According to r²SCAN+rVV10, NiRe2O8 (P-3m1) (remark: doubtful) has a c of 5.979 angstrom. Experimentally, it has c = 6.141 Å (single crystal, 295 K, single-crystal X-ray diffraction).
At the r2SCAN level, As substituting for O (site 1 of 2) in Pb3O4 (P42/mbc) (1 in 16) shows a c of 6.732 angstrom, a mean dopant–neighbour distance over the 3 closest atoms of 2.744 angstrom and a relative change in volume per atom of 2.460 %.
At the r2SCAN level, In substituting for Cd (site 1 of 8) in Cd4S3Se (R3m) (1 in 24) (remark: doubtful: two programs disagree under PBEsol) shows a c of 82.49 angstrom.
According to r2SCAN, lead on the bismuth site in La$_5$Rh$_2$Bi (Fmmm) (1 in 4) has a c of 14.09 angstrom, a mean dopant–neighbour distance over the 10 closest atoms of 3.487 angstrom and a relative change in volume per atom of -0.088 %.
At the r²SCAN+D3(BJ) level, vanadium on the zirconium site (next to 6 S) in Zr$_3$S$_4$Se$_2$ (P-3m1) (8.33% V) (remark: doubtful) shows a c of 17.81 angstrom.
At the HSE06 level, selenium on the oxygen site (site 1 of 2) in CdTlN$_3$O$_6$ (R3) (16.7% Se) shows a c of 9.874 angstrom and a relative change in volume per atom of 19.56 %.
According to r2SCAN, Ni substituting for Pt (site 1 of 3) in Sr2Pt4Ga3As (C222) (1 in 12) has a c of 9.910 angstrom, a mean dopant–neighbour distance over the 4 closest atoms of 2.449 angstrom and a relative change in volume per atom of -0.709 %.
According to r2SCAN, HfTiPd (P4/mmm) (remark: doubtful: two programs disagree under PBEsol) has a c of 10.47 angstrom.
At the r2SCAN level, Ga substituting for Sb in SrZn3Sb3 (R-3) (1 in 12) shows a c of 23.75 angstrom, a mean dopant–neighbour distance over the 4 closest atoms of 2.612 angstrom and a relative change in volume per atom of -0.409 %.
At the HSE06 level, MgHg3S4 (P-4m2) (remark: doubtful: two programs disagree under PBEsol) shows a c of 11.64 angstrom.
At the HSE06 level, sulfur on the oxygen site (4-fold site) in BaCa$_2$MgSi$_2$O$_8$ (P-3) (12.5% S) shows a c of 6.982 angstrom, an average distance from the dopant site to its nearest neighbor of 2.104 angstrom and a relative change in volume per atom of 11.93 %.
At the r2SCAN level, sodium on the mercury site in cinnabar-type HgTe (1 in 12) (remark: doubtful: two programs disagree under PBEsol) shows a c of 10.41 angstrom.
According to r2SCAN, lanthanum on the titanium site in delta′-Ti$_2$N (I4$_1$/amd) (1 in 20) has a c of 8.961 angstrom, a mean dopant–neighbour distance over the 3 closest atoms of 2.412 angstrom and a relative change in volume per atom of 4.273 %.
At the PBEsol level, NdOBr (P4/nmm) (remark: doubtful) shows a c of 7.496 angstrom. When it is measured, a = 4.024, c = 7.579 Å (PbFCl type).
According to PBEsol, zirconium on the thallium site in PbTl$_2$OsO$_6$ (R-3) (1 in 6) has a c of 14.38 angstrom and a mean dopant–neighbour distance over the 6 closest atoms of 2.125 angstrom.
At the r²SCAN+rVV10 level, cadmium on the bismuth site (site 1 of 2) in SrBi$_2$O$_4$ (C2/m) (1 in 8) (remark: doubtful) shows a c of 6.001 angstrom and a mean dopant–neighbour distance over the 4 closest atoms of 2.196 angstrom.
According to r2SCAN, copper on the silicon site in SrRhGeSi$_2$ (I4mm) (1 in 10) has a c of 10.31 angstrom, a mean dopant–neighbour distance over the 4 closest atoms of 2.587 angstrom and a relative change in volume per atom of -0.194 %.
According to r²SCAN+rVV10, S substituting for C (site 1 of 2) in C (R-3m) (6.25% S) (remark: doubtful) has a c of 21.82 angstrom.
According to r2SCAN, Rb substituting for Sr in SrTiVO5 (C2/c) (1 in 4) has a c of 7.224 angstrom.
At the r2SCAN level, tellurium on the phosphorus site in TaP (I4$_1$md) (1 in 18) (remark: doubtful: the k-mesh, or the interpolation on it, may be too coarse) shows a c of 11.48 angstrom.
According to PBEsol, NaPoSeS (F222) has a c of 11.61 angstrom, a calculated density of 5.699 g cm⁻³, a nearest-neighbor distance averaged over all atoms of 2.821 angstrom and an average distance from Na to its 6 nearest neighbors of 2.966 angstrom.
According to r2SCAN, beryllium at a substitutional site in Te (P3$_1$21) (11.1% Be) (remark: doubtful) has a c of 5.869 angstrom.
At the r2SCAN level, cadmium on the gold site in FrKAu$_4$P$_2$ (I-4m2) (1 in 16) shows a c of 14.21 angstrom, a mean dopant–neighbour distance over the 2 closest atoms of 2.452 angstrom and a relative change in volume per atom of 0.504 %.
At the r2SCAN level, yttrium on the lanthanum site in LaZnAl (P4/nmm) (25% Y) (remark: doubtful) shows a c of 7.513 angstrom.
At the r2SCAN level, aluminum on the zinc site (site 2 of 2) in CdHg$_2$Zn$_2$Te$_5$ (P1) (1 in 6) shows a c of 18.60 angstrom, a mean dopant–neighbour distance over the 4 closest atoms of 2.700 angstrom and a relative change in volume per atom of 1.453 %.
At the r2SCAN level, zirconium on the zinc site in Zn$_2$SiO$_4$-II (1 in 8) shows a c of 6.770 angstrom, a mean dopant–neighbour distance over the 4 closest atoms of 2.091 angstrom and a relative change in volume per atom of 3.221 %.
At the r2SCAN level, antimony on the tin site (site 1 of 2) in SnSiGe$_2$ (P-4m2) (25% Sb) (remark: doubtful) shows a c of 23.39 angstrom.
According to r2SCAN, Bi substituting for Mo in Mo3Te4 (R-3) (1 in 12) has a c of 11.95 angstrom, a mean dopant–neighbour distance over the 9 closest atoms of 3.144 angstrom and a relative change in volume per atom of 3.890 %.
At the r²SCAN+rVV10 level, antimony on the vanadium site in MoVTe$_4$ (P-3m1) (1 in 6) (remark: doubtful) shows a c of 28.14 angstrom.
According to HSE06, GeO$_2$ (Ima2) has a c of 5.167 angstrom.
At the r2SCAN level, HgSnS (P3m1) (remark: doubtful) shows a c of 5.628 angstrom.
According to r2SCAN, antimony on the palladium site in TiPdGe (P-62m) (16.7% Sb) has a c of 3.789 angstrom, a mean dopant–neighbour distance over the 4 closest atoms of 2.750 angstrom and a relative change in volume per atom of 3.964 %.